r2SCAN meta-GGA gives Sc3Si5 (P-62m, #189) a plasma energy of 3.5 eV, a root mean square Fermi speed of 0.42 ×10⁶ m/s, a states of both spins at Fermi level of 0.43 per eV per atom, an electron phonon coupling lambda of 0.51, a transport electron phonon coupling of 0.50 and a phonon energy below which half of the transport coupling lies of 24 meV.

r2SCAN meta-GGA gives BaPdAs (P-6m2) a plasma energy of 4.3 eV, a root mean square Fermi speed of 0.63 ×10⁶ m/s, a states of both spins at Fermi level of 0.47 per eV per atom, an electron phonon coupling lambda of 0.49, a transport electron phonon coupling of 0.50 and a phonon energy below which half of the transport coupling lies of 9.7 meV.

r2SCAN meta-GGA gives tantalum(II) oxide (Pm-3m, #221) a plasma energy of 5.4 eV, a root mean square Fermi speed of 0.72 ×10⁶ m/s, a states of both spins at Fermi level of 0.26 per eV per atom, an electron phonon coupling lambda of 0.50, a transport electron phonon coupling of 0.54 and a phonon energy below which half of the transport coupling lies of 17 meV.

PBEsol with spin–orbit coupling gives Sc3Mg3PdPt2 (P-62m, #189) a plasma energy (a) of 2.2 eV and a plasma energy (c) of 3.8 eV.

r2SCAN meta-GGA gives YNiGe2 (Cmcm, #63) a plasma energy of 4.6 eV, a root mean square Fermi speed of 0.58 ×10⁶ m/s, a states of both spins at Fermi level of 0.43 per eV per atom, an electron phonon coupling lambda of 0.51, a transport electron phonon coupling of 0.52 and a phonon energy below which half of the transport coupling lies of 15 meV.

r2SCAN meta-GGA gives rock-salt ScBi (Fm-3m) a plasma energy of 2.5 eV, a root mean square Fermi speed of 0.65 ×10⁶ m/s, a states of both spins at Fermi level of 0.15 per eV per atom, an electron phonon coupling lambda of 0.10, a transport electron phonon coupling of 0.11 and a phonon energy below which half of the transport coupling lies of 23 meV.

DFT (PBEsol) predicts that ErFe4B (P6/mmm, #191) has a plasma energy (carriers by spin, majority) of 2.8 eV, a states at Fermi level (carriers by spin, majority) of 0.31 per eV per atom, an electron phonon coupling lambda (carriers by spin, majority) of 0.23, a transport electron phonon coupling (carriers by spin, majority) of 0.25, a plasma energy (carriers by spin, minority) of 1.9 eV and a states at Fermi level (carriers by spin, minority) of 0.49 per eV per atom.

r2SCAN meta-GGA gives TiGeSb (P4/nmm, #129) a plasma energy of 4.1 eV, a root mean square Fermi speed of 0.54 ×10⁶ m/s, a coupling weighted logarithmic mean phonon energy of 20 meV, a coupling weighted root mean square phonon energy of 23 meV, a lambda times mean square phonon energy of 180 meV² and a phonon energy below which half of lambda lies of 19 meV.

r2SCAN meta-GGA predicts that ThNiIn (P-62m, #189) has a plasma energy of 2.9 eV, a root mean square Fermi speed of 0.35 ×10⁶ m/s, a states of both spins at Fermi level of 0.56 per eV per atom, an electron phonon coupling lambda of 0.42, a transport electron phonon coupling of 0.42 and a phonon energy below which half of the transport coupling lies of 10 meV.

r2SCAN meta-GGA predicts that Ca5YZn6 (Cmmm) has a plasma energy of 4.8 eV, a root mean square Fermi speed of 0.59 ×10⁶ m/s, a states of both spins at Fermi level of 0.60 per eV per atom, an electron phonon coupling lambda of 0.45, a transport electron phonon coupling of 0.49 and a phonon energy below which half of the transport coupling lies of 9.6 meV.

r2SCAN meta-GGA predicts that rock-salt tantalum(IV) carbide has a plasma energy of 8.4 eV, a root mean square Fermi speed of 1.01 ×10⁶ m/s, a coupling weighted logarithmic mean phonon energy of 20 meV, a coupling weighted root mean square phonon energy of 36 meV, a lambda times mean square phonon energy of 1200 meV² and a phonon energy below which half of lambda lies of 15 meV. When TaC (Fm-3m) is measured, the plasma energy is 7.9 eV (fit to optical phase data).

r2SCAN meta-GGA predicts that Mo8P5 (Pm, #6) has a plasma energy of 2.9 eV, a root mean square Fermi speed of 0.29 ×10⁶ m/s, a states of both spins at Fermi level of 0.55 per eV per atom, an electron phonon coupling lambda of 0.60, a transport electron phonon coupling of 0.79 and a phonon energy below which half of the transport coupling lies of 17 meV.

PBEsol with spin–orbit coupling gives C40 tantalum disilicide (P6_222, #180) a plasma energy of 3.5 eV, a root mean square Fermi speed of 0.43 ×10⁶ m/s, a states of both spins at Fermi level of 0.36 per eV per atom, an electron phonon coupling lambda of 0.40, a transport electron phonon coupling of 0.38 and a phonon energy below which half of the transport coupling lies of 20 meV. In the lab, TaSi2 (P6222) shows a plasma energy of 2.6 eV (optical).

r2SCAN meta-GGA gives YRhZn (Pnma, #62) a plasma energy (a) of 4.0 eV, a plasma energy (b) of 4.6 eV and a plasma energy (c) of 3.0 eV.

r2SCAN meta-GGA gives Nd2RhSi3 (P6/mmm, #191) a plasma energy (a) of 3.0 eV and a plasma energy (c) of 3.0 eV.

r2SCAN meta-GGA gives SrNiSi3 (I4mm) a plasma energy (a) of 5.3 eV and a plasma energy (c) of 3.7 eV.

PBEsol with spin–orbit coupling gives RhHf2N2 (I4/mmm, #139) a plasma energy (a) of 6.3 eV and a plasma energy (c) of 2.4 eV.

r2SCAN meta-GGA gives AlB2-type zirconium boride (P6/mmm, #191) a plasma energy of 4.5 eV, a root mean square Fermi speed of 0.95 ×10⁶ m/s, a states of both spins at Fermi level of 0.09 per eV per atom, an electron phonon coupling lambda of 0.13, a transport electron phonon coupling of 0.13 and a phonon energy below which half of the transport coupling lies of 35 meV.

r2SCAN meta-GGA gives Ti4GaC3 (P63/mmc) a plasma energy of 3.1 eV, a root mean square Fermi speed of 0.46 ×10⁶ m/s, a states of both spins at Fermi level of 0.21 per eV per atom, an electron phonon coupling lambda of 0.20, a transport electron phonon coupling of 0.22 and a phonon energy below which half of the transport coupling lies of 27 meV.

r2SCAN meta-GGA gives Ta5Mo4Mn (P4/mmm, #123) a plasma energy of 6.7 eV, a root mean square Fermi speed of 0.77 ×10⁶ m/s, a states of both spins at Fermi level of 0.47 per eV per atom, an electron phonon coupling lambda of 0.22, a transport electron phonon coupling of 0.22 and a phonon energy below which half of the transport coupling lies of 21 meV.

PBEsol with spin–orbit coupling predicts that ordered Hf0.2Zr0.8C (I4/mmm, #139) has a plasma energy of 3.0 eV, a root mean square Fermi speed of 0.60 ×10⁶ m/s, a states of both spins at Fermi level of 0.12 per eV per atom, an electron phonon coupling lambda of 0.16, a transport electron phonon coupling of 0.18 and a phonon energy below which half of the transport coupling lies of 57 meV.

r2SCAN meta-GGA gives YPd3S4 (Pm-3n, #223) a plasma energy of 2.5 eV, a root mean square Fermi speed of 0.28 ×10⁶ m/s, a states of both spins at Fermi level of 0.58 per eV per atom, an electron phonon coupling lambda of 0.61, a transport electron phonon coupling of 0.68 and a phonon energy below which half of the transport coupling lies of 11 meV.

PBEsol with spin–orbit coupling gives yuanjiangite (AuSn) a plasma energy of 7.0 eV, a root mean square Fermi speed of 1.12 ×10⁶ m/s, a states of both spins at Fermi level of 0.34 per eV per atom, an electron phonon coupling lambda of 0.49, a transport electron phonon coupling of 0.51 and a phonon energy below which half of the transport coupling lies of 5.9 meV.

PBEsol with spin–orbit coupling predicts that SrPtAs (P6_3/mmc, #194) has a plasma energy (a) of 5.6 eV and a plasma energy (c) of 1.1 eV.